Calculated properties

GW (G0W0 from PBE) predicts that GeSi5C6 (P3m1, no. 156) (external pressure of 6 GPa) has a calculated E_g^dir of 4.035 eV.
HSE06 hybrid DFT predicts that ordered Ge0.5Si0.5O2 (P-3m1, no. 164) (using the SnSiO4 cell parameters) has a calculated E_g^dir of 3.185 eV.
HSE06@PBE predicts that chalcopyrite GaAgSe2 ((001) biaxial strain, ε = +4.5%) has a calculated E_g^dir of 1.165 eV. As measured, unstrained GaAgSe2 (I-42d) has a band gap of 1.76 eV (single crystal, 295 K, optical absorption edge).
PBEsol0 gives HfTiMg2O6 (R3, no. 146) a calculated E_g^dir of 6.241 eV.
rev-vdW-DF2 gives ordered GeS0.25Se0.75 (Pm, no. 6) (+2% strain along [100], no Poisson relaxation) a calculated E_g^dir of 1.078 eV.
GW (G0W0 from PBEsol) predicts that InSc2YN4 (P4mm, no. 99) has a calculated E_g^dir of 1.262 eV.
HSE06@PBE predicts that ZnSnO3 (C2/m) has a calculated E_g^dir of 2.599 eV. In the lab, ZnSnO3 (R-3) shows an optical gap of 3.7 eV (at an unstated temperature, by optical absorption).
HSE06@PBE gives Si2GeN4 (P21/m) (-1% uniaxial strain along [100]) a calculated E_g^dir of 5.559 eV.